Compound; Space group; Case; experimental value; Method; Remark; Result
InGaP2; No. 156; -; Ga0.5In0.5P (alloy, F-43m): band gap 1.9 eV (298 K, direct, disordered, lattice-matched to GaAs, spectroscopic ellipsometry); DFT-PBEsol; -; calculated E_gap 0.7 eV
Na2Pb6BiSbO12; No. 148; -; -; SevenNet-l3i5 (machine-learned potential); -; bulk modulus B_0 67 GPa
Ba2ZrSi2O8; No. 100; +1.5% equibiaxial strain in (001); -; DFT-PBE; -; calculated direct band gap 4.578 eV
Mg3Sb2; P-3m1; -; formation enthalpy -68 kcal/mol; WC; -; E_f -0.4 eV/atom
Rb2SnPbI6; No. 123; -; -; DFT-PBEsol; -; "modulus of rigidity (Hill average) 7.44 GPa; Young's modulus E in the Hill approximation 19.57 GPa; C11 27.82 GPa; C12 21.16 GPa; C13 4.42 GPa; C33 44.11 GPa"
HfSn3Se6S2; -; ultrathin sheet, +1.5% equibiaxial in-plane strain; -; DFT-PBEsol; -; electron affinity (EA) 5.9 eV
Zr3CN; No. 161; -1% equibiaxial strain in (10-10); -; DFT (LDA); -; "DOS near E_F (about ±0.2 eV) 0.737 states/eV per atom; strain energy 3.338 meV/atom; avg. in-plane stress (+ = tension) -3.858 GPa"
Ba3B6Ge2O16; No. 2; -2% equibiaxial strain in (001); -; DFT-PBEsol; -; "unit-cell parameter a 4.995 Å; lattice parameter b 7.492 Å; unit-cell parameter c 8.704 Å; calculated density 4.692 g/cc; average nearest-neighbor distance 1.593 Å; shortest O nearest-neighbour distance 1.337 Å"
bütschliite K2CaC2O6; -; +3% equibiaxial strain in (0001); -; DFT-r2SCAN; -; average electron effective mass 0.93 m0
TiSiO4; No. 5; -; -; rigid-ion Morse (force field); -; "modulus of rigidity (Hill average) 23.38 GPa; Young's modulus E in the Hill approximation 51.80 GPa"
SnSiO4; Cmmm; -; -; MACE-MPA-0 (machine-learned potential); -; "modulus of rigidity (Hill average) 129.7 GPa; Young's modulus E in the Hill approximation 326.8 GPa"
Mn2CoWO6; No. 146; -; -; PBE+U; -; maximum atom-resolved spin moment 4.600 Bohr magnetons
CaPt5; No. 191; (11-20) plane strained biaxially by +2%, remaining dimensions unchanged; -; DFT-r2SCAN; -; DOS near E_F (about ±0.2 eV) 0.581 states/eV per atom
Au2CuSn3; No. 8; (010) plane strained biaxially by -3%, remaining dimensions unchanged; -; DFT-r2SCAN; doubtful; "DOS near E_F (about ±0.4 eV) 0.330 states/eV per atom; strain energy 26.82 meV/atom"
TlV3O8; No. 11; -; -; PBE+U; -; maximum atom-resolved spin moment 0.000 Bohr magnetons
wolframite-type MgWO4; No. 13; -0.8% equibiaxial strain in (100); -; DFT-r2SCAN; doubtful; harmonic mean of the directional hole effective masses 3.544 m0
MnFe2Pd4Ni5; Pmm2; -; -; MACE-MPA-0 (machine-learned potential); -; mean atomic volume 13 Å^3/atom
Tl3AsS3; No. 160; -2% equibiaxial strain in (11-20); -; DFT (LDA); -; harmonic mean of the directional hole effective masses 0.513 m0
Tl2ZnFeF7; No. 74; -; -; PBE+U; -; calculated k-mesh bandgap (can be wider than the actual bandgap, values under 0.1 eV given as 0) 2.87 eV
tetragonal BaTiO3; No. 99; +0.8% equibiaxial strain in (100); unstrained BaTiO3 (tetragonal perovskite, P4mm): highest zone-centre phonon 520 cm⁻¹ (powder, 300 K, Raman spectroscopy); rigid-ion Morse (force field); "doubtful; without LO-TO splitting"; highest Γ-point phonon frequency 643 cm-1
VTaO4; No. 65; [001] axis strained uniaxially by +2.4%; -; DFT-r2SCAN; -; magnetization M 0.3 μB per atom
Mg2SSe; No. 216; -; -; PW91; -; E_f -1.4 eV/atom
beta-quartz GeO2; No. 180; -; GeO2 (P42/mnm): volume 9.23 Å³/atom (diffraction); DFT-PBEsol; -; mean atomic volume 16 Å^3/atom
SrRuO3; No. 140; -1.6% equibiaxial strain in (100); unstrained SrRuO3 (orthorhombic distorted perovskite (GdFeO3 type), Pnma): saturation moment per atom 0.28 μB (high-field magnetization); DFT-PBE; -; magnetization M 0.4 μB per atom